Calculated properties

hybrid DFT (HSE06) run on rhombohedral LaGaO3 finished: computed direct band gap = 5.62 eV, crystallographic density D_x = 7.25 g/cm³, E_compound − E_competing phases = 17 meV/atom [lab value: LaGaO3 (Pnma): band gap 4.4 eV; LaGaO3 (perovskite, Pnma): density 7.208 g/cm³ (from unit-cell volume)]
DFT (PBE) run on LiLaAg2Sb2 (P-3m1) finished: net spin moment = 0.00 Bohr magnetons per atom
DFT (r2SCAN) run on ScIr2Si2 (P4/nmm) finished: crystallographic density D_x = 10.20 g/cm³, E_compound − E_competing phases = 26 meV/atom, crystal binding energy relative to isolated atoms = 6.55 eV per atom, total density of states (TDOS) at E_F = 0.44 per eV per atom
hybrid DFT (HSE06) run on K3TiS4 (C2/m, no. 12) finished: computed direct band gap = 1.59 eV
DFT (r2SCAN) run on TiTc2Ge (Fm-3m) finished: mean atomic volume = 14.3 A^3/atom
DFT (r2SCAN) run on Sr3Cr2Re2O12 (P-4m2, no. 115) finished: mean atomic volume = 12.1 A^3/atom
DFT (r2SCAN) run on Li5V3O8 (C2, no. 5) finished: formation enthalpy = -2.52 eV per atom
r2SCAN+rVV10 run on K2AgP (Cmcm, no. 63) finished: compression modulus = 27 GPa